DFT results

## corundum-type Mg$_4$Ta$_2$O$_9$
r²SCAN+rVV10 results
calculated E$_{gap}$: 4.77 eV

## HfAgGa$_2$ [P4/mmm], +3% (001) biaxial strain, out-of-plane dimension fixed
GGA-PBEsol results
calculated E$_{gap}$: 0.00 eV

## Sr$_2$PdO$_3$ [Immm], +1.5% (100) biaxial strain, out-of-plane dimension fixed
HSE06@PBE results
calculated E$_{gap}$: 1.83 eV

## PdNiSi2 [P21/m]
optB88-vdW results
calculated E$_{gap}$: 0.00 eV

## Mo3ReS8 [No. 187], -2.4% biaxial strain in the (0001) plane
GFN1-xTB (tight binding) results
remark: doubtful: it relaxed to a cell whose proportions differ from the given one's by over 8%
calculated E$_{gap}$: 0.00 eV

## SiHfCN [Cm]
SCAN results
calculated E$_{gap}$: 0.00 eV

## MgHgS$_2$ [P$\bar{4}$m2], -3.6% (001) biaxial strain, out-of-plane dimension fixed
GW (G₀W₀@PBE) results
calculated E$_{gap}$: 2.20 eV

## Al$_3$As$_2$Sb [Imm2], [100]–[001] shear strain: +2.25%
LDA results
calculated E$_{gap}$: 1.07 eV

## TaW$_2$MoS$_8$ [Pmm2], [100]–[001] shear strain: +2.25%
LDA results
calculated E$_{gap}$: 0.00 eV

## BNO$_4$ [P2$_1$], under an applied pressure of 15 GPa
GGA-PBEsol results
calculated E$_{gap}$: 5.89 eV

## MgZnO2 [Pmc21], +1% uniaxial strain along [100]
HSE results
calculated E$_{gap}$: 3.84 eV
measured: MgZnO2 (alloy, P63mc): band gap = 4.5 eV (film)

## GaBP2 [P3m1], +2% uniaxial strain along [0001]
HSE06@PBE results
calculated E$_{gap}$: 0.95 eV

## trigonal Sn2SSeTe2 [P3m1]
PBE+D3(BJ) results
calculated E$_{gap}$: 0.00 eV

## SrSc$_2$PbO$_6$ [P4/mmm], under an applied pressure of 2 GPa
r²SCAN results
calculated E$_{gap}$: 0.00 eV

## WMoCo$_6$ [P$\bar{6}$m2], +1% (0001) biaxial strain, out-of-plane dimension fixed
GGA-PBEsol results
calculated E$_{gap}$: 0.00 eV

## WMoSe$_4$, 2D form
HSE results
calculated E$_{gap}$: 2.09 eV

## Fe2Co3Ni3 [P4mm], -0.75% uniaxial strain along [110]
GGA-PBEsol results
calculated E$_{gap}$: 0.00 eV

## Sn$_2$S$_3$Se [Cm], ordered Cm structure with 38% unlike-atom pairs
HSE06@PBE results
calculated E$_{gap}$: 1.46 eV

## Li$_5$PS$_4$Cl$_2$ [Amm2], -0.75% uniaxial strain parallel to [010]
GW (G₀W₀@PBE) results
calculated E$_{gap}$: 4.66 eV

## SrHfSb2Te2 [P4mm], -0.75% biaxial strain in the (100) plane
r²SCAN0 results
calculated E$_{gap}$: 0.00 eV

## SbO$_2$ [Fm$\bar{3}$m]
PBE+D3 results
calculated E$_{gap}$: 0.00 eV
measured: SbO2 (Pna21): band gap = 3.26 eV (powder, UV-vis absorption at room temperature)

## Hf$_4$AuCu [C2/m]
GGA-PBEsol results
calculated E$_{gap}$: 0.00 eV

## Zn$_2$HfGeO$_6$ [R$\bar{3}$], cell parameters taken from Zn$_2$HfSnO$_6$
HSE06@PBE results
calculated E$_{gap}$: 4.15 eV

## HgZnGa$_4$S$_8$ [C2]
HSE06@PBE results
calculated E$_{gap}$: 2.58 eV